DFT results

monoclinic RbCuH2O2 in No. 5 by PBEsol (remark: doubtful) → cell length b 6.282 Å
cubic Ti2MoNi in No. 225 by PET-OMAD-S (machine-learned potential) (remark: without LO-TO splitting) → ω_max(Γ) 257 cm-1
monoclinic W2Mo2Te5SSe2 in No. 8, under biaxial strain of +2.4% in the (100) plane by r2SCAN+rVV10 → hole eff. mass (directional harmonic avg.) 1.021 m_0, strain energy per atom 14.78 meV atom⁻¹, average in-plane stress (tensile positive) 4.078 GPa
cubic Fe20Zn2AlC6 in No. 225 by PBE → largest atomic spin magnetic moment 2.170 μ_B
tetragonal HfZr2TiO8 in No. 115, at 16 gigapascals by HSE06 → calculated direct gap E_g,dir 3.960 eV
tetragonal MgCd4S4Se in No. 119 by PBE → calculated direct gap E_g,dir 1.352 eV
AuNiO2 in P63/mmc, +3% uniaxial strain along [1-100] by MACE-MPA-0 (machine-learned potential) → strain energy per atom 3.279 meV atom⁻¹, σ_uniaxial (tensile > 0) 3.049 GPa
monoclinic MnFe4O7 in No. 15 by r2SCAN → magnetization M 0.00 Bohr magnetons per atom
cubic Zr3Sn in No. 225, +4.5% uniaxial deformation along [111], cell otherwise fixed by PBEsol → lowest ω_opt(Γ) (< 0 if imaginary) 101.3 cm-1
Nb2W2SSe7 in Pm by LDA (remark: doubtful: it includes the strain energy of another functional's geometry) → enthalpy of formation -0.78 eV/atom
trigonal In2AlN3 in No. 156 by HSE06 → calculated bandgap energy 1.14 eV
CaFe2Se4 in I41/amd by MACE-MPA-0 (machine-learned potential) (remark: doubtful: it relaxed to a cell whose proportions differ from the given one's by over 8%) → enthalpy of formation -0.50 eV/atom
1T-hafnium disulfide by HSE06@PBE → calculated bandgap energy 1.75 eV; vs observed: band gap = 1.96 eV (1T octahedral layered)
MnCoPd in I4mm by PET-OMat-S (machine-learned potential) → mean atomic volume 13.4 Å3/atom
monoclinic Mn2Fe2Co in No. 8 by vdW-DF (remark: doubtful) → DOS near E_F (about ±0.2 eV) 1.393 states/eV per atom, spin polarization ratio near the Fermi energy -12.32 %, largest atomic spin magnetic moment 1.302 μ_B
tetragonal CoAgZn2 in No. 123, under biaxial strain of -1% in the (001) plane by PBE (remark: doubtful) → DOS near E_F (about ±0.2 eV) 0.568 states/eV per atom